At the vdW-DF-cx level, IrAsSe (space group No. 198) (remark: doubtful: it includes the strain energy of another functional's geometry) shows a formation energy from the elements of -0.5 eV atom⁻¹.

According to MACE-MPA-0 (machine-learned potential), Nb3WPt2Al6 (space group R3m) has a formation energy from the elements of -0.6 eV atom⁻¹.

According to r²SCAN, VNiGa (space group No. 107) has a formation energy from the elements of -0.3 eV atom⁻¹.

According to LDA, MgMn2Cl6 (space group C2/m) (remark: not the ground state; doubtful: it includes the strain energy of another functional's geometry) has a formation energy from the elements of -1.5 eV atom⁻¹.

According to rev-vdW-DF2, Mg$_2$Ac$_2$Ge$_2$IBr (space group No. 10) has a formation energy from the elements of -1.1 eV atom⁻¹.

At the PET-OMat-S (machine-learned potential) level, Hf$_2$CoSi$_2$ (space group No. 12) shows a formation energy from the elements of -0.8 eV atom⁻¹.

According to PET-MAD-S 1.6 (machine-learned potential), Mg$_{14}$YSc (space group No. 123) has a formation energy from the elements of 0.0 eV atom⁻¹.

According to LDA, Cd3S2Te (space group Imm2) (remark: doubtful: it includes the strain energy of another functional's geometry) has a formation energy from the elements of -0.5 eV atom⁻¹.

At the vdW-DF level, Cs$_3$CrF$_6$ (space group No. 225) (remark: doubtful: it includes the strain energy of another functional's geometry) shows a formation energy from the elements of -3.2 eV atom⁻¹.

At the r²SCAN level, MnV$_4$PtC$_2$ (space group No. 71) shows a formation energy from the elements of -0.5 eV atom⁻¹.

At the r2SCAN+D3(BJ) level, NbWS4 (space group Cm) shows a formation energy from the elements of -1.1 eV atom⁻¹.

At the r²SCAN level, Ca2ZnO3 (space group Immm) shows a formation energy from the elements of -2.6 eV atom⁻¹.

According to HSE, Cr$_2$CuAgSbS$_6$ (space group No. 5) has a formation energy from the elements of -0.6 eV atom⁻¹.

According to GGA-PBEsol, hexagonal gallium(III) sulfide has a formation energy from the elements of -0.7 eV atom⁻¹. Experimentally, Ga2S3 (Cc) has a formation enthalpy of -516 kJ/mol (298 K, thermochemical tables).

At the r²SCAN level, IrPtCo$_6$Ni$_2$ (space group No. 6) shows a formation energy from the elements of 0.0 eV atom⁻¹.

According to rVV10, HfZrSe$_6$ (space group No. 2) has a formation energy from the elements of -1.0 eV atom⁻¹.

According to AM05, La$_3$SnSb$_2$ (space group No. 71) has a formation energy from the elements of -1.0 eV atom⁻¹.

According to HSE, Ba$_4$AgAuO$_4$F$_2$ (space group No. 12) has a formation energy from the elements of -2.4 eV atom⁻¹.

According to LDA, Pd$_5$SnTeSe (space group No. 65) (remark: doubtful: it includes the strain energy of another functional's geometry) has a formation energy from the elements of -0.4 eV atom⁻¹.

At the SevenNet-l3i5 (machine-learned potential) level, Zr$_2$TaTiO$_8$ (space group No. 21) shows a formation energy from the elements of -3.1 eV atom⁻¹.

According to BEEF-vdW, Na2PtTe2 (space group Cmc21) (remark: doubtful: it includes the strain energy of another functional's geometry) has a formation energy from the elements of -0.7 eV atom⁻¹.

According to GGA-PBEsol, ZrTiMoPd (space group No. 216) has a formation energy from the elements of -0.4 eV atom⁻¹.

According to r2SCAN+rVV10, VRh (space group P4/mmm) has a formation energy from the elements of -0.4 eV atom⁻¹.

At the r2SCAN+rVV10 level, NiAu4Ag (space group P4/mmm) shows a formation energy from the elements of 0.0 eV atom⁻¹.